Calculated properties

When Ca2Cd5 (010) [Ibam] is calculated with DFT-r2SCAN, the surface energy γ is 0.63 J/m2.

We ran DFT-r2SCAN on Ni2ZrGe [P21/c] and found that its calculated density is 8.19 g/cm³, its atomisation energy per atom is 5.32 eV atom⁻¹ and its electronic density of states at the Fermi level N(EF) is 0.408 per eV per atom.

We ran r²SCAN+rVV10 on Cs2NaVO4 [P21/m] and found that its volume is 18.9 Å³/atom. When Cs2NaVO4 (P21/m) is measured, the volume is 20.14 Å³/atom (diffraction).

When CuPt-ordered In0.5Ga0.5P is calculated with DFT-r2SCAN, the calculated density is 4.45 g/cm³, the formation energy ΔEcp relative to the most competing phases is 42 meV per atom and the atomisation energy per atom is 3.41 eV atom⁻¹.

We ran DFT-r2SCAN on Hf2O6Ti (110) [C2/c] and found that its surface energy γ is 1.26 J/m2.

We ran DFT-HSE06 on anti-Ruddlesden–Popper As2Ca4O [I4/mmm] and found that its calculated E_gap is 1.94 eV.

When BaY3F11 [P-1] is calculated with DFT-r2SCAN, the incompressibility is 79 GPa.

When ITaTe4 [P-1] is calculated with r²SCAN+rVV10, the calculated Kane energy EP of the lowest direct interband transition is 0.11 eV and the calculated absorption onset offset E_onset − Eg is 0.22 eV.

When Pb7SCl12 [R-3] is calculated with r²SCAN+rVV10, the calculated E_gap is 3.01 eV.

We ran r²SCAN with independent particles and HSE06's gap, at long wavelengths on geikielite (MgTiO3) [R-3] (gap: HSE06, wavelength: 589, thickness: 500) and found that its n(0) (IPA) is 2.05 and its long-wavelength birefringence in the independent-particle approximation is 0.162. Experimentally, it has a refractive index of 2.19 (geikielite (hexagonal), mean index).

When Bi2Te3-type In2Te3 [R-3m] is calculated with optB86b-vdW, the total magnetic moment per atom is 0.00 μB/atom.

When Nb3P [P42/n] is calculated with DFT-r2SCAN, the volume is 16.4 Å³/atom.

We ran r²SCAN+U on cupromolybdite (Cu3Mo2O9) and found that its calculated density is 4.50 g/cm³ and its formation energy ΔEcp relative to the most competing phases is 9 meV per atom.

We ran a model fitted to full electron-phonon transport (PBEsol, on bands fitted to HSE06's, with spin-orbit coupling) on MgBeTe2 [I-42d] and found that its peak directionally averaged thermoelectric power factor for electrons, predicted by a model fit to full matrix elements is 6.4 μW/(cm K²).

We ran DFT (LDA) on Th2CN [R-3m] and found that its shear modulus is 86 GPa and its elastic modulus (E) is 221 GPa.

When B4Ta3 [Immm] is calculated with r²SCAN, from the Fermi surface, the average plasma frequency ωp is 5.98 eV.

We ran DFT-r2SCAN on O6Sc3Ti (0001) [R-3] and found that its valence band maximum below the vacuum level is 2.94 eV.

When S2Si [P21/c] is calculated with r²SCAN+rVV10, the volume is 22.9 Å³/atom. When S2Si (I-42d) is measured, the volume is 21.34 Å³/atom (diffraction).

When LaAgSe2 [P21/c] is calculated with MPB, on r²SCAN with the gap of HSE06, the smallest distance between the centers of two waveguides for 1310 nm light is 1091 nm.

We ran revTPSS on rock-salt AsY [Fm-3m] and found that its total magnetic moment per atom is 0.00 μB/atom.

When Be4CdTe5 [I-4] is calculated with r²SCAN+rVV10, the calculated Eg (direct) is 2.90 eV.

We ran r²SCAN+rVV10, averaged at 300 K on AlInO3 [P63/mmc] and found that its average hole effective mass is 2.00 mₑ.

When rhombohedral AlF3 (01-12) is calculated with DFT-r2SCAN, the surface energy γ is 1.06 J/m2.

We ran Boltzmann equation in r²SCAN+rVV10, with Mg's mass set to 200.6 on MgHg2Te3 [Cc] (temperature: 300, mass of: Mg, mass: 200.6) and found that its r2SCAN Boltzmann-transport lattice thermal conductivity κ_lat at room temperature, averaged over x, y and z, with the mass of one element artificially changed is 0.60 W m-1 K-1, its lattice thermal conductivity along the most conductive direction at room temperature (BTE, r2SCAN, atomic mass of one element changed) is 0.64 W m-1 K-1, its minimum over directions of the lattice thermal conductivity κl at room temperature from r2SCAN Boltzmann transport with mass substitution on one element is 0.57 W m-1 K-1, its κ_lat anisotropy ratio (max/min) at room temperature from the r2SCAN phonon BTE with mass substitution on a single element is 1.12, its isotopically pure average lattice thermal conductivity at room temperature (r2SCAN, BTE, one element's mass changed) is 0.60 W m-1 K-1 and its average phonon linewidth-to-frequency ratio at room temperature from the r2SCAN Boltzmann transport equation with the mass of one element modified is 5.89 %.

When AsIn3S6 (02-1) [P-1] is calculated with r²SCAN+rVV10, the surface energy γ is 0.44 J/m2.

We ran DFT-r2SCAN on BaLa2PtO5 [P4/mbm] and found that its volume is 15.8 Å³/atom. In experiments on BaLa2PtO5 (P4/mbm), the volume is 15.73 Å³/atom (diffraction).

We ran DFT-r2SCAN on the (021) surface of CaAu10Al2 [Fmmm] and found that its surface energy γ is 0.86 J/m2.

When GdKNaNbO5 [P4/nmm] is calculated with DFT-HSE06, the calculated Eg (direct) is 4.73 eV and the calculated E_gap with SO coupling is 4.72 eV.

We ran DFT-r2SCAN on AsGePZn [Cc] and found that its calculated density is 4.78 g/cm³, its formation energy ΔEcp relative to the most competing phases is 3 meV per atom and its atomisation energy per atom is 3.15 eV atom⁻¹.

We ran Boltzmann equation in r²SCAN on Ag2CdGeTe4 [I-4] and found that its relative coherence contribution to the lattice thermal conductivity at room temperature (BTE, r2SCAN) is 8.13 %, its r2SCAN Boltzmann-transport lattice thermal conductivity anisotropy (highest/lowest direction) at room temperature is 1.02, its lowest principal lattice thermal conductivity at room temperature from the phonon Boltzmann equation with r2SCAN force constants is 1.08 W m-1 K-1, its r2SCAN BTE mode-averaged phonon linewidth normalized by frequency at room temperature is 5.01 % and its lattice thermal conductivity (κxx + κyy + κzz)/3 at room temperature in r2SCAN is 1.09 W m-1 K-1.

When orthorhombic Se2Si is calculated with r²SCAN+rVV10, the κL along the highest-κ direction at room temperature (r2SCAN, BTE) is 14.74 W m-1 K-1.

When Ca2LaNSn [P4/mmm] is calculated with DFT-HSE06, the calculated E_gap is 0.00 eV.